Computed values

According to HISS, AgCuIn2 in P-6m2, hexagonal (remark: doubtful) has an avg. Fermi velocity vF of 12.12 10⁵ m/s.

At the LDA level, ZrTeSe4 in C2/m, monoclinic (-3% (100) biaxial strain) shows a strain energy of 17.78 meV atom⁻¹ and a mean biaxial stress (tension positive) of -3.880 GPa.

At the r²SCAN level, V3Ru2 in P4/mmm, tetragonal shows an a-axis lattice constant of 2.977 Å, a c of 15.01 Å, a theoretical density of 8.863 g/cm^3, a mean NN distance of 2.565 Å, a minimum distance from V to its nearest neighbors of 2.548 Å and a distance from V to its farthest first-shell neighbor of 3.033 Å.

According to GGA-PBEsol, CePt in Cmcm, orthorhombic (+2.4% strain applied along the [100] axis) has an a-axis lattice constant of 3.880 Å, a unit-cell edge length b of 10.89 Å, a c of 4.273 Å, a theoretical density of 12.33 g/cm^3, a mean NN distance of 2.922 Å and a minimum distance from Pt to its nearest neighbors of 2.922 Å. Experiment gives CePt (Cmcm) a = 3.884, b = 10.845, c = 4.516 Å (diffraction, on the paper's own axes).

At the MACE-MPA-0 (machine-learned potential) level, NiFe3 in R-3m shows a formation energy per atom of 0.0 eV/atom.

At the rev-vdW-DF2 level, C2HgN2O2 in Cmce, orthorhombic (P = 4.5 GPa) shows an average volume per atom of 13 Å³ per atom.

According to GGA-PBEsol, Cd2Hg4S3Se3 in P3m1 (+3.6% biaxial strain in the (0001) plane, other dimensions held) has a strain energy of 25.10 meV atom⁻¹ and a mean biaxial stress (tension positive) of 3.846 GPa.

According to HSE06+D3, BNH5I in Cmc21 has a calculated minimum direct band gap of 5.688 eV and a median optical excitation energy of 9.199 eV.

At the HSE level, Ca4ZnO5 in I4, tetragonal (+1.5% (001) biaxial strain) shows a lattice strain perpendicular to the (001) planes of -1.017 %.

At the LAK level, Ga2AlPAs2 in P3m1, trigonal (P = 3 GPa) shows a hole effective mass (harmonic mean over directions) of 0.244 mₑ.

At the DSH level, C5H5NO in P41212 shows a calculated E_gap of 6.2 eV.

According to GGA-PBEsol, Ti3Cr5 in Im-3m, cubic (fixed V3Cr5 cell) has a N(E) within ~0.2 eV of EF of 1.424 states/eV per atom and a maximum atom-resolved spin moment of 0.000 μB.